According to PBE, N2Nb3 in No. 166 has a computed band gap of 0.00 eV. At the PBE level, C2N2Ta3W in No. 8 (-1.2% biaxial strain in the (100) plane) shows a density of states within about 0.2 eV of the Fermi level of 0.377 states/eV per atom, an energy relative to the unstrained cell of 7.921 meV/atom and a mean in-plane stress, positive in tension of -9.730 GPa. According to MACE-MPA-0 (machine-learned potential), Cs2N2TeZn3 in No. 191 has a volume of 30.2 Å³/atom. According to r2SCAN, rhombohedral MoS2 (-1% biaxial strain in the (0001) plane) has an electron effective mass of 0.57 m_e. In the lab, MoS2 (P63/mmc) shows an electron mass of 0.85 m_e (approximate, electron-doped surface layer, density of order 1e13 cm-2, ARPES). According to PBE, BaHf2O6Pb in No. 25 (+2.4% uniaxial strain along [001]) has an energy relative to the unstrained cell of 4.642 meV/atom and a uniaxial stress, positive in tension of 3.808 GPa. According to SevenNet-0 (machine-learned potential), AgBePt2 in No. 225 has an elastic constant C11 of 178.6 GPa, an elastic constant C12 of 212.5 GPa and an elastic constant C44 of -57.22 GPa. According to PBEsol, BNa3S3 in No. 15 (+3% shear strain between [001] and [010]) has an energy relative to the unstrained cell of 0.557 meV/atom and a shear stress of 0.294 GPa. At the PBE level, MnNa2NiO4 in No. 119 (-2.4% biaxial strain in the (100) plane) shows a magnetic moment of 0.41 μB/atom. At the optB88-vdW level, CsCl-type ZnZr shows a volume of 18.7 Å³/atom. In the lab, it shows a volume of 18.56 Å³/atom (diffraction). At the LDA level, Li2PbS5Sn in No. 156 shows a density of states within about 0.2 eV of the Fermi level of 0.240 states/eV per atom. At the PBEsol level, Ca3Hf2O9Zr in No. 123 (remark: without LO-TO splitting) shows a highest zone-center phonon of 829 cm-1. At the PBE level, CdHfP2 in No. 160 (at 1 GPa) shows a computed band gap of 0.62 eV.